Co3Fe (I4/mmm, tetragonal) by DFT-r2SCAN -> interband part of Im ε(ω) at a photon energy of 0.5 eV 33, interband part of Im ε(ω) at a photon energy of 0.75 eV 28, interband part of Im ε(ω) at a photon energy of 1 eV 29, interband part of Im ε(ω) at a photon energy of 1.25 eV 25, interband part of Im ε(ω) at a photon energy of 1.5 eV 23, interband part of Im ε(ω) at a photon energy of 2 eV 24
CaGe3Sr (Cmcm, orthorhombic) by DFT-r2SCAN -> abs. cross section per particle volume (small sphere in water, 400–700 nm) 13 μm²/μm³, abs. cross section per particle volume (small sphere in water, 700–1350 nm) 10 μm²/μm³
ordered Na0.5Li0.5NiF3 (R3, rhombohedral) by r2SCAN+U shifted to the HSE06 gap -> photon energy at which the direct absorption coefficient reaches 1 μm⁻¹ 6.43 eV, calculated energy difference ΔE (absorption onset minus band gap) 0.17 eV, photon energy at which the direct absorption coefficient reaches 10 μm⁻¹ 6.57 eV, absorption coefficient at 589 nm from direct transitions 0.00 per μm, maximum theoretical PV efficiency for a 0.5-micrometer-thick absorber (direct absorption only) 0.0 %
Mo5NbTa2 (I4/mmm, tetragonal) by DFT-r2SCAN -> orbital-resolved DOS at E_F for Ta 5d (eV⁻¹ per Ta atom) 0.33, orbital-resolved DOS at E_F for Nb 4d (eV⁻¹ per Nb atom) 0.31, orbital-resolved DOS at E_F for Mo 4d (eV⁻¹ per Mo atom) 0.46
B6Ba2FNa3O12 (P63/m, hexagonal) by DFT-r2SCAN -> energy above hull (E_hull) 0.0 meV per atom, E_coh per atom 6.07 eV per atom, density 3.48 g/cm^3
C10H6Cl6CuN2 (C2/c, monoclinic) by r2SCAN+rVV10 -> abs(C_Q) for N 2.58 MHz, highest NQR transition frequency for N 2.10 MHz
CaCl2N2 (C2/m, monoclinic) by DFT-r2SCAN -> non-SOC r2SCAN band gap 6.10 eV
α-Ti(HPO4)2·H2O by r2SCAN+rVV10 -> enthalpy of formation -2.12 eV per atom
CeNaSSe (R3m, rhombohedral) by r2SCAN+rVV10 shifted to the HSE06 gap -> photon energy at which the direct absorption coefficient reaches 1 μm⁻¹ 2.94 eV, calculated energy difference ΔE (absorption onset minus band gap) 0.01 eV, photon energy at which the direct absorption coefficient reaches 10 μm⁻¹ 5.13 eV, absorption coefficient at 589 nm from direct transitions 0.00 per μm, maximum theoretical PV efficiency for a 0.5-micrometer-thick absorber (direct absorption only) 4.7 %
CoPtF6 (P-31c) by r2SCAN+U -> C11 84.4 GPa, C12 38.8 GPa, C13 50.4 GPa, C33 102 GPa, C44 44.0 GPa, C15 -1.3 GPa
C4MnY2 (P-1, triclinic) by DFT-r2SCAN -> bulk modulus B_0 126 GPa
BaBi2Mo4O16 (C2/c, monoclinic) by DFT-r2SCAN -> splitting of the top two valence bands 0.00 eV
Ca2IZn2 (P63/mmc, hexagonal) by r2SCAN+rVV10 -> color coordinate L* 73, CIE 1976 a* coordinate 7, CIE b* 7, CIELAB chroma C* 10
Cs2N2Tb6Te7 (C2/m, monoclinic) by r2SCAN+rVV10 -> modulus of rigidity 17.7 GPa, Young's modulus E 45.7 GPa, negative ratio of transverse to axial strain 0.29, density 6.40 g/cm^3, bulk modulus 35.5 GPa, universal anisotropy index A^U 0.63
Br6LiPuRb2 (P21/c, monoclinic) by r2SCAN+U -> average Bader charge of Rb 0.87 e, average Bader charge of Li 0.92 e, average Bader charge of Pu 1.94 e, average Bader charge of Br -0.77 e
H2ILaO2 (P21/m, monoclinic) by DFT-r2SCAN -> enthalpy of formation -2.08 eV per atom
PtAg3 (R-3m) by DFT-r2SCAN -> maximum ρλ over the transport axes 15.5 ×10⁻¹⁶ Ω m²
Ba3Bi6In2Sn (P-3m1, trigonal) by r2SCAN+rVV10 -> orbital-resolved DOS at E_F for Ba 5d (eV⁻¹ per Ba atom) 0.33, orbital-resolved DOS at E_F for In 5s (eV⁻¹ per In atom) 0.021, orbital-resolved DOS at E_F for In 5p (eV⁻¹ per In atom) 0.42, orbital-resolved DOS at E_F for Sn 5s (eV⁻¹ per Sn atom) 0.069, orbital-resolved DOS at E_F for Sn 5p (eV⁻¹ per Sn atom) 0.32, orbital-resolved DOS at E_F for Bi 6s (eV⁻¹ per Bi atom) 0.041
YRh4Zn3 (P4/mmm) by DFT-r2SCAN -> average QTAIM atomic volume of Y 12.6 Å³, average QTAIM atomic volume of Rh 17.8 Å³, average QTAIM atomic volume of Zn 11.6 Å³
spinel Cr2HgO4 by DFT-HSE06 -> highest Cr on-site moment magnitude within atom-centered spheres 2.51 Bohr magnetons; vs experiment: ordered moment = 1.74 μB (for Cr, assuming a single magnetic phase, at a low temperature, by neutron diffraction, on a polycrystal)
K3Mo2Br9 (P63/m) by r2SCAN+U+rVV10 shifted to the HSE06 gap -> index of refraction at 589 nm for light polarized perpendicular to the c-axis 2.00, refractive index along the c axis at 589 nm 2.02
In4SnTe5 (I4/mmm) by DFT-HSE06 -> calculated band-gap energy (incl. SOC) 0.00 eV
Mo3Ti (Immm, orthorhombic) by DFT-r2SCAN -> orbital-resolved DOS at E_F for Ti 3d (eV⁻¹ per Ti atom) 0.75, orbital-resolved DOS at E_F for Mo 4d (eV⁻¹ per Mo atom) 0.44
FeNiTe (P-3m1, trigonal) by r2SCAN+rVV10 -> bulk modulus B_0 55 GPa